Calculated properties

* Ti3O5 (space group C2/m), -1% biaxial strain in the (100) plane: GFN1-xTB (tight binding) atomic volume 9.8 A^3/atom; vs observed: unstrained Ti3O5 (C2/m): volume 10.93 Å³/atom (diffraction)